DFT results

Task: estimate the DFT (r2SCAN) result for Li2 Na1 Sn2 (I4/mmm, tetragonal).
Answer: ΔH_f -0.30 eV/atom

Task: estimate the r2SCAN+rVV10 result for LiNbO3-type magnesium metastannate.
Answer: ΔH_f -2.38 eV/atom

Q: What does DFT (r2SCAN) give for Ga3 H1 Hf5 (P6₃/mcm, hexagonal)?
A: The ΔH_f is -0.52 eV/atom.

When Ag3 Sb1 (Pmm2) is measured, the formation enthalpy is -0.5199 kJ/mol (powder, EMF).
Task: estimate the DFT (r2SCAN) result for Ag3 Sb1 (Pmm2, orthorhombic).
Answer: ΔH_f 0.12 eV/atom

Q: What does r2SCAN+rVV10 give for RbNaH2 (P4/nmm)?
A: The ΔH_f is -0.27 eV/atom.

Task: estimate the r2SCAN+rVV10 result for Cs₂NaLaBr₆ (cesium sodium lanthanum bromide) (I4/m, tetragonal).
Answer: ΔH_f -2.12 eV/atom

Task: estimate the r2SCAN+rVV10 result for C49 hafnium disilicide.
Answer: ΔH_f -0.59 eV/atom

Task: estimate the DFT (r2SCAN) result for Zr2SnB (P63/mmc).
Answer: ΔH_f -0.67 eV/atom

Task: estimate the r2SCAN+rVV10 result for Cd1 Cs1 Se3 Y1 (Cmcm, orthorhombic).
Answer: ΔH_f -1.61 eV/atom

Q: What does HSE06+D3 give for Br1 I1 Se1 Zn2 (Imm2, orthorhombic)?
A: The ΔH_f is -0.82 eV/atom.

Experiment gives BiF3 (Fm-3m) a formation enthalpy of -910.4 kJ/mol (cubic, 298 K).
Q: What does DFT-PBE give for BiF₃ (bismuth trifluoride) (Fm-3m, cubic)?
A: The ΔH_f is -2.15 eV/atom.

Q: What does DFT (r2SCAN) give for B1 Li1 O4 Ti1 (I-4, tetragonal)?
A: The ΔH_f is -2.81 eV/atom.